Computed values

Calculations on monoclinic AuAl<sub>2</sub>Bi<sub>2</sub> [C2/c] (uniaxial [001] strain of -1%) with PBEsol yield a N(E) within ~0.2 eV of E<sub>F</sub> of 0.343 states/eV per atom, an energy relative to the unstrained structure of 0.553 meV atom⁻¹ and an axial stress under uniaxial loading (tensile positive) of -0.915 GPa.
Calculations on orthorhombic Pb<sub>2</sub>SnSSe<sub>2</sub> [Immm] with PBEsol yield a mean atomic volume of 27 A^3/atom.
With PET-MAD-S 1.6 (machine-learned potential), we obtain for cubic AlSb [F-43m] (-1.5% (110) biaxial strain) a mean atomic volume of 29 A^3/atom. Experiment gives unstrained AlSb (F-43m) a volume of 28.86 Å³/atom (diffraction).
With HSE06@PBE, we obtain for trigonal BaSrMg<sub>4</sub>Sb<sub>4</sub> [P-3m1] (at the lattice parameters of BaSrMg<sub>4</sub>Bi<sub>4</sub>) a computed band gap E<sub>g</sub> of 1.5 eV.
With LAK, we obtain for MoVS2Se2 [P3m1] (remark: doubtful: it includes the strain energy of another functional's geometry) an enthalpy of formation of -0.8 eV/atom.
Calculations on Mo [Im-3m] with LDA yield a bulk elastic modulus of 291 GPa. Experiment gives it a bulk modulus of 262 GPa (bcc, 298 K, from elastic constants).
With optB86b-vdW, we obtain for rhombohedral MgFeO<sub>2</sub> [R-3m] (under uniaxial strain of +3% in the [1-100] direction, other dimensions fixed) a N(E) within ~0.2 eV of E<sub>F</sub> of 0.482 states/eV per atom, a mean Fermi speed of 1.881 10⁵ m/s, a near-E<sub>F</sub> spin polarization of -100 % and a largest atomic spin magnetic moment of 3.554 μB.
Calculations on monoclinic GaAlNP [Cm] (-1.6% (001) biaxial strain) with PBEsol yield a mean atomic volume of 15 A^3/atom.